{"formula": "ordered Si0.5Ge0.5O2", "sg": "Cmmm", "xc": "LDA", "calculated minimum direct band gap [eV]": 2.991}
{"formula": "ordered In0.25Al0.75As", "sg": "P-43m", "xc": "HSE06@PBE", "calculated minimum direct band gap [eV]": 2.085}
{"formula": "B2NP", "sg": "I-42d", "case": "+0.5% biaxial strain in the (110) plane", "xc": "HSE06@PBE", "calculated minimum direct band gap [eV]": 3.331}
{"formula": "w-BN", "case": "+1.6% biaxial strain in the (11-20) plane", "expt.": "BN (hexagonal (h-BN), P63/mmc): smallest direct gap 6.45 eV (film, doped, 300 K, photocurrent excitation spectroscopy)", "xc": "PBE+D2", "calculated minimum direct band gap [eV]": 8.082}
{"formula": "rock-salt CaTe", "sg": "Fm-3m", "case": "at 1 GPa", "xc": "HSE06@PBE", "calculated minimum direct band gap [eV]": 3.520}
{"formula": "B1 CaSe", "case": "-2% biaxial strain in the (001) plane", "expt.": "unstrained CaSe (Fm-3m): smallest direct gap 4.9 eV", "xc": "GW (G0W0 from PBE)", "calculated minimum direct band gap [eV]": 4.488}
{"formula": "KYS2", "sg": "R-3m", "case": "at 6 GPa", "xc": "revPBE", "calculated minimum direct band gap [eV]": 2.936}
{"formula": "TiSiC2", "sg": "R3m", "case": "+2% uniaxial strain along [1-100], other dimensions held", "xc": "SCAN", "calculated minimum direct band gap [eV]": 1.684}